Simulation summary

According to r2SCAN+D3(BJ), strontium nitride hydride [P3̄m1] has a mean atomic volume of 19.3 Å³/atom.
At the DFT (r2SCAN) level, Fr2ZnF5 [P4/mmm] (+1% uniaxial strain along [110]) shows a mean atomic volume of 22.8 Å³/atom.
At the rev-vdW-DF2 level, Ti₄GaSn [C2/m] shows a mean atomic volume of 17.1 Å³/atom.
At the DFT (r2SCAN) level, BiSO [I4/mmm] shows a mean atomic volume of 18.9 Å³/atom.
At the DFT (r2SCAN) level, Nb₅CN₄ [P6̄m2] shows a mean atomic volume of 11.0 Å³/atom.
At the DFT (PBEsol) level, ZnHgSSe [Cc] shows a mean atomic volume of 23.6 Å³/atom.
According to vdW-DF3-opt1, MoIr [P4/mmm] has a mean atomic volume of 14.7 Å³/atom. In the lab, MoIr (Pmma) shows a volume of 14.64 Å³/atom (diffraction).
According to DFT (PBEsol), Sc₂ZrPdPt₂ [C2/c] ((001) plane strained biaxially by -1%) has a mean atomic volume of 18.1 Å³/atom.
According to PET-MAD-S 1.6 (machine-learned potential), Cs6Te2SeS [P3] has a mean atomic volume of 47.2 Å³/atom.
According to PET-OMAD-S (machine-learned potential), CuAl₃ [C2/c] has a mean atomic volume of 14.7 Å³/atom.
According to hybrid DFT (HSE06), Tl₂SCl₆ [Immm] has a mean atomic volume of 27.5 Å³/atom.
According to MACE-MPA-0+D3(BJ) (machine-learned potential), La₂Zr₂O₅Te₂ [I4/mmm] (pressurized to 6 GPa) has a mean atomic volume of 19.2 Å³/atom.
According to hybrid DFT (HSE06), Ti2Ru3Al [P4/mmm] has a mean atomic volume of 13.9 Å³/atom.
At the DFT (r2SCAN) level, Cr2FeAl [Pmmm] (-2.4% biaxial strain in the (001) plane) shows a mean atomic volume of 12.1 Å³/atom.
At the r2SCAN+SOC level, LiLuAg [P-62m] shows a mean atomic volume of 20.8 Å³/atom.
At the r2SCAN+D4 level, Cd₂Hg₄SeS₅ [Cm] shows a mean atomic volume of 26.1 Å³/atom.